DFT results

Q: What does AM05 give for cubic Co3Fe (#221)?
A: The volume per atom is 10.6 Å^3/atom.

Q: What does DFT-PBEsol give for orthorhombic SnSi2O6 (#21) (+4.5% biaxial strain parallel to (001))?
A: The volume per atom is 16.7 Å^3/atom.

Q: What does BLYP give for trigonal AlGaN2 (#156) (+1% biaxial strain parallel to (0001))?
A: The volume per atom is 11.7 Å^3/atom.

Q: What does DFT (LDA) give for gray antimony (Sb)?
A: The volume per atom is 29.8 Å^3/atom.
In experiments on it, the volume is 30.20 Å³/atom (diffraction).

Task: estimate the DFT-PBE result for Ga7CCl12 (R-3) (at 8 GPa).
Answer: volume per atom 18.7 Å^3/atom

Task: estimate the DFT-PBE result for trigonal Sn2PdAu (#164).
Answer: volume per atom 22.5 Å^3/atom

Task: estimate the PET-OMAD-S (machine-learned potential) result for rhombohedral AlCu2Ag (#160) (at 1.5 gigapascals).
Answer: volume per atom 13.3 Å^3/atom

Q: What does DFT-PBEsol give for orthorhombic NiTiSi (-0.5% biaxial strain parallel to (010))?
A: The volume per atom is 12.7 Å^3/atom.
Experiment gives unstrained NiTiSi (Pnma) a volume of 13.19 Å³/atom (diffraction).

Q: What does PBE+U give for monoclinic Cr4MoV2Gd2 (#14)?
A: The volume per atom is 17.5 Å^3/atom.

Task: estimate the DFT-PBE result for TiWO5 (Pmm2) (-1.6% uniaxial strain along [010]).
Answer: volume per atom 13.4 Å^3/atom

Q: What does DFT-PBE give for rhombohedral Zn4CdS5 (#160)?
A: The volume per atom is 21.4 Å^3/atom.

Task: estimate the DFT-PBE result for rhombohedral Al8P7As (#160) (+1.5% biaxial strain parallel to (0001)).
Answer: volume per atom 21.7 Å^3/atom

Task: estimate the PET-OMat-S+D3(BJ) (machine-learned potential) result for Sn2SiGe7C10 (C2).
Answer: volume per atom 12.5 Å^3/atom

Task: estimate the DFT (LDA) result for monoclinic SnPbSTe (#12) ([010] axis strained uniaxially by -0.5%).
Answer: volume per atom 27.2 Å^3/atom

Q: What does DFT-PBEsol give for tetragonal WCaBa2Se6 (#87)?
A: The volume per atom is 27.4 Å^3/atom.

Q: What does rev-vdW-DF2 give for 2H-WTe2 (-3% biaxial strain parallel to (0001))?
A: The volume per atom is 24.5 Å^3/atom.

Q: What does MACE-MPA-0 (machine-learned potential) give for monoclinic Ge2SiN4 (#11)?
A: The volume per atom is 11.9 Å^3/atom.

Task: estimate the DFT-PBEsol result for tetragonal Ruddlesden-Popper Sr3Hf2O7 (I4/mmm) (+2% uniaxial strain along [110]).
Answer: volume per atom 14.6 Å^3/atom

Task: estimate the DFT-PBEsol result for Cd (Fm-3m).
Answer: volume per atom 20.7 Å^3/atom
When Cd (P63/mmc) is measured, the volume is 21.59 Å³/atom (diffraction).

Q: What does DFT-PBEsol give for orthorhombic ZrSrO3 (#62) ([010] axis strained uniaxially by +0.75%)?
A: The volume per atom is 13.7 Å^3/atom.
In the lab, unstrained ZrSrO3 (Pnma) shows a volume of 13.79 Å³/atom (diffraction).

Q: What does DFT-PBE give for hexagonal Nb2Ti7 (#187)?
A: The volume per atom is 17.4 Å^3/atom.

Task: estimate the DFT-PBEsol result for GeTi2O6 (C222).
Answer: volume per atom 18.9 Å^3/atom

Task: estimate the DFT (LDA) result for Na2O (Fm-3m).
Answer: volume per atom 13.3 Å^3/atom
In the lab, it shows a volume of 14.25 Å³/atom (diffraction).

Q: What does DFT-PBEsol give for trigonal CoCrTe2 (#164)?
A: The volume per atom is 19.1 Å^3/atom.

Q: What does DFT-PBEsol give for tetragonal LaMg7 (#123)?
A: The volume per atom is 24.6 Å^3/atom.

Q: What does DFT-PBE give for orthorhombic AlInAs2 (#31)?
A: The volume per atom is 26.3 Å^3/atom.

Q: What does PBE+D3(BJ) give for WMoS2Se2 (P3m1) (-1% uniaxial strain along [11-20])?
A: The volume per atom is 18.4 Å^3/atom.

Task: estimate the PET-OMAD-S (machine-learned potential) result for monoclinic Al2PAs (#9).
Answer: volume per atom 21.6 Å^3/atom

Q: What does CHGNet 0.3.0 (machine-learned potential) give for cubic Si4GeC3 (#215) (+2% biaxial strain parallel to (001))?
A: The volume per atom is 12.8 Å^3/atom.

Task: estimate the DFT-PBEsol result for cubic SnPtS (#198).
Answer: volume per atom 19.0 Å^3/atom

Task: estimate the SevenNet-0 (machine-learned potential) result for hexagonal Co7Ge4 (#187) (+1.5% biaxial strain parallel to (0001)).
Answer: volume per atom 12.6 Å^3/atom

Q: What does DFT-PBEsol give for brookite (TiO2) (+1.6% biaxial strain parallel to (010))?
A: The volume per atom is 10.8 Å^3/atom.
Experimentally, unstrained TiO2 (Pbca) has a volume of 10.72 Å³/atom (diffraction).